Within r²SCAN, Y₂Mg₃Ag₂ [C2/m] is found to have a D(EF) of 0.63 per eV per atom.

SrRu(PO₄)₂ [C2/m] was studied in r²SCAN, where its theoretical direct-gap volume deformation potential aV equals -0.31 eV, its logarithmic volume derivative of the magnetic moment equals 0.03 and its bulk modulus of elasticity equals 68.6 GPa.

Within r²SCAN, RbK₃Zn₂Sn₂ [Pm] is found to have a ΔHf of -0.24 eV/atom.

Within r2SCAN+rVV10, Sr5Zn2Bi5 [C2/m] is found to have a n(Zn 3d) per atom summed over filled states of 10, a zinc 3d band centre (filled states only, Fermi level at zero) of -7.99 eV, a n(Bi 6s) per atom summed over filled states of 1.8, a bismuth 6s band centre (filled states only, Fermi level at zero) of -11.09 eV, a n(Bi 6p) per atom summed over filled states of 4.5 and a bismuth 6p band centre (filled states only, Fermi level at zero) of -2.43 eV.

Li₂VF₅ [C2/c] was studied in r2SCAN+U, where its 11 component of the elastic stiffness tensor in Voigt notation equals 72.8 GPa, its 12 component of the elastic stiffness tensor in Voigt notation equals 39.5 GPa, its 13 component of the elastic stiffness tensor in Voigt notation equals 38.6 GPa, its 22 component of the elastic stiffness tensor in Voigt notation equals 115 GPa, its 23 component of the elastic stiffness tensor in Voigt notation equals 44.9 GPa and its 33 component of the elastic stiffness tensor in Voigt notation equals 127 GPa.

Within r2SCAN+U+rVV10 shifted to the HSE06 gap, CsHgVCl₆ [C2] is found to have a refractive index extrapolated to infinite wavelength of 1.75, an ion-clamped dielectric constant of 3.06, a real part of the complex refractive index at 589 nm of 1.79, a long-wavelength Δn of 0.054, a birefringence at 589 nm of 0.065 and an Abbe no. of 23.

Within r2SCAN+U, Li6CuCl8 [I4/mmm] is found to have a volume per atom of 17.8 A^3/atom.

CaNbWO₆ [Pc] was studied in r2SCAN+U, where its mean atomic spin moment of tungsten including its induced spin density equals 1 μB.

Within r²SCAN, HoBi2O4I [P4/mmm] is found to have a volume per atom of 18.4 A^3/atom. In experiments on it, the volume is 18.15 Å³/atom (diffraction).

Pd₇InSe₂ [I4/mmm] was studied in r²SCAN, where its unscreened free-carrier plasma energy ħω_p equals 3.38 eV, its minimum unscreened ħω_p over polarizations equals 3.30 eV, its localized surface plasmon resonance quality factor −ε1/ε2 at 633 nm equals 0.42, its solar absorptivity of the opaque material equals 39 %, its VLT (10 nm film) equals 28 % and its width of the hyperbolic region equals 0.00 eV.

Within r2SCAN+U+rVV10 shifted to the HSE06 gap, Fr₂VCl₅ [P4/mmm] is found to have an absorption threshold for vertical transitions at α = 1 μm⁻¹ of 3.95 eV, a theoretical absorption onset relative to the band gap of 0.90 eV, an absorption threshold for vertical transitions at α = 10 μm⁻¹ of 4.03 eV, a linear absorption coefficient (direct transitions, 589 nm) of 0.00 per μm and an ideal solar cell efficiency η (thickness L = 0.5 μm, direct absorption) of 0.3 %.

NbNi₃Pd₂ [Cmmm] was studied in r²SCAN, where its absolute value of eQV_zz/h at the palladium nucleus equals 79.7 MHz and its highest-frequency Pd NQR line equals 23.9 MHz.

La2NiIr3 [R-3m] was studied in r²SCAN, where its ε″ (interband, 0.5 eV) equals 71, its ε″ (interband, 0.75 eV) equals 55, its ε″ (interband, 1 eV) equals 47, its ε″ (interband, 1.25 eV) equals 49, its ε″ (interband, 1.5 eV) equals 49 and its ε″ (interband, 2 eV) equals 21.

Cs₂TiBr₄F₂ [C2/m] was studied in r2SCAN+rVV10 shifted to the HSE06 gap, where its absorption threshold for vertical transitions at α = 1 μm⁻¹ equals 3.04 eV, its theoretical absorption onset relative to the band gap equals 0.21 eV, its absorption threshold for vertical transitions at α = 10 μm⁻¹ equals 3.13 eV, its linear absorption coefficient (direct transitions, 589 nm) equals 0.00 per μm and its ideal solar cell efficiency η (thickness L = 0.5 μm, direct absorption) equals 4.7 %.

Within r2SCAN+rVV10, C₈H₉NO₆ [Pc] is found to have an average net Bader charge per C atom of 0.70 e, an average net Bader charge per H atom of 0.36 e, an average net Bader charge per O atom of -1.24 e and an average net Bader charge per N atom of -1.38 e.

Within r²SCAN, Pd₅In₂Ga [Pbam] is found to have a n(Pd 4d) per atom summed over filled states of 9.3, a palladium 4d band centre (filled states only, Fermi level at zero) of -3.18 eV, a n(In 5s) per atom summed over filled states of 1.1, an indium 5s band centre (filled states only, Fermi level at zero) of -6.40 eV, a n(In 5p) per atom summed over filled states of 2.0 and an indium 5p band centre (filled states only, Fermi level at zero) of -3.91 eV.

Within HSE, Cs2Cu3ZrF12 [P21/m] is found to have a max. abs. magnetic moment per Cu atom (within atomic spheres) of 0.83 μB.

CsCmS₂ [R3̄m] was studied in r2SCAN+rVV10, where its net magnetisation equals 0.00 μB per formula unit.

SrMgPd₅P₂ [P4/mmm] was studied in r²SCAN, where its absolute value of eQV_zz/h at the magnesium nucleus equals 0.666 MHz, its highest-frequency Mg NQR line equals 0.200 MHz, its Vzz(P) equals 6.88 ×10²¹ V/m² and its η of the EFG at P equals 0.00.

Within r²SCAN, Ac₃PtO₆ [P2/m] is found to have a hole effective mass along the b axis of 2.7 mₑ, an effective hole mass along a direction 4° from the a axis of 3.6 mₑ and a hole mass 4° off the ab-plane normal of 21 mₑ.

Within r2SCAN+rVV10, Cs₃Tl₃PbCl₈ [R3̄m] is found to have an average net Bader charge per Cs atom of 0.86 e, an average net Bader charge per Tl atom of 0.74 e, an average net Bader charge per Pb atom of 1.31 e and an average net Bader charge per Cl atom of -0.76 e.

Within r2SCAN+rVV10, La₂YScO [P4/mmm] is found to have a D(EF) of 0.81 per eV per atom.

Within r2SCAN+rVV10, Mn₂PtS₆ [C2/m] is found to have an average net Bader charge per Mn atom of 1.35 e, an average net Bader charge per Pt atom of 0.54 e and an average net Bader charge per S atom of -0.54 e.

AuPS₄ [P1̄] was studied in r2SCAN+rVV10, where its 44 component of the elastic stiffness tensor in Voigt notation equals 20.4 GPa, its 55 component of the elastic stiffness tensor in Voigt notation equals 14.7 GPa, its 66 component of the elastic stiffness tensor in Voigt notation equals 14.1 GPa, its 14 component of the elastic stiffness tensor in Voigt notation equals 9.4 GPa, its 15 component of the elastic stiffness tensor in Voigt notation equals -8.6 GPa and its 16 component of the elastic stiffness tensor in Voigt notation equals -7.4 GPa.